Simulation summary

## WMo2Si6 (C222), biaxially strained by +1% in the (010) plane
rSCAN results
average volume per atom: 13.5 Å³ per atom

## AgLi3H8N4 (I-4), +1.5% biaxial strain in the (001) plane
AM05 results
average volume per atom: 8.8 Å³ per atom

## Na3BN2 (P21/c), biaxially strained by +1.6% in the (100) plane
PET-OMat-S (machine-learned potential) results
average volume per atom: 14.4 Å³ per atom
observed: unstrained Na3BN2 (P21/c): volume = 13.87 Å³/atom (diffraction)

## In6AlP3Sb4 (R3m), 1 GPa
DFT-PBEsol results
average volume per atom: 29.2 Å³ per atom

## In2GaSb3 (I-4m2)
PET-OMat-S+D3(BJ) (machine-learned potential) results
average volume per atom: 32.9 Å³ per atom

## Sb3GaPAs3 (Pmm2)
DFT (LDA) results
average volume per atom: 23.2 Å³ per atom

## NbSnSe2Te2 (P2/m), biaxially strained by -1.5% in the (001) plane
rev-vdW-DF2 results
average volume per atom: 28.0 Å³ per atom

## Hf2TiSiO8 (I-4m2), +2.4% [110] uniaxial strain
AM05 results
average volume per atom: 11.4 Å³ per atom